Calculated properties

P1 Te2 V1 Zr1, two-dimensional structure / DFT (LDA) / calculated E_g^dir 0.322 eV
w-BN (P63mc) / PW91 / formation energy per atom -1.2 eV/atom; vs experiment: formation enthalpy -263.2 kJ/mol, or -1.364 eV/atom (powder, 298.15 K, fluorine bomb calorimetry)
RuCoNiSi6 (I4mm), at 4.5 GPa / DFT-r2SCAN / a 3.741 angstrom / lattice parameter c 16.79 angstrom / theoretical density 5.472 g/cm3 / ⟨d_NN⟩ 2.302 angstrom / shortest Co–neighbor distance in the first coordination shell 2.268 angstrom / longest Co–neighbour distance in the first coordination sphere 2.295 angstrom
Au1 Mn1 (Pm-3m) / DFT-PBE (remark: not the ground state) / V/N 17 A^3/atom
Al1 As3 Ga1 In1 (Cm) / DFT-r2SCAN / formation energy per atom -0.5 eV/atom
hexagonal molybdenum phosphide / revPBE / average DOS within approximately ±0.2 eV of the Fermi level 0.383 states/eV per atom / ⟨v_F⟩ 6.297 10⁵ m/s
Ag1 Cl6 Gd1 Rb2 (Fm-3m) / PBE+U / V/N 32 A^3/atom
cubic SrVO3 (Pm-3m), no spin / DFT-r2SCAN / average DOS within approximately ±0.4 eV of the Fermi level 0.331 states/eV per atom / energy difference E − E_FM (reference initialized as FM) 62.46 meV per V atom